Computed values

Compound  Space group  Case  expt.  Functional  Remark  Net moment [μB per atom]
FeCoTe₂ (100)  #44  7.9-Å-thick slab  -  RPBE  doubtful  0.42
FeSi-type manganese monosilicide (001)  -  4.5-Å-thick slab  -  DFT-LDA  -  1.16
iron monoaluminide (110)  #221  6.0-Å-thick slab  -  GGA-PBE  -  0.79
LaMn₂Si₂ (101)  #139  3.7-Å-thick slab  -  DFT-LDA  -  1.21
FeNiTlTe₂  #22  -  -  DFT-LDA  -  0.49
Mo4GaS8  F-43m  (001) surface, 14.7 Å film  -  r²SCAN  -  0.07
TiCoGe  #189  -  -  GGA-PBE  -  0.08
FeCoNi  P3m1  -  Fe0.333Co0.333Ni0.333 (alloy, Fm-3m): saturation moment per atom 1.702 μB (5 K, SQUID magnetometry)  DFT-LDA  -  1.48
Bi₂ScFeO₆  #146  -  -  HSE  -  0.50
CdCuAl₄O₈  #216  -  -  r²SCAN  -  0.07
TiSi  -  (001) film, about 10 Å thick, with Al for the outermost Si  -  AM05  -  0.14
Al₂Cu  -  (100) thin film, around 13 angstroms thick, outermost copper swapped out for ruthenium  -  DFT-LDA  -  0.00
Mn₃Sn  #194  -  -  GGA-PBEsol  -  1.24
Ca₂Mn₃O₈  #12  -  -  revPBE  -  0.69
PdRuSi  #189  -  -  GGA-PBEsol  -  0.08
MnCu  #166  -  -  GGA-PBEsol  not the ground state  1.35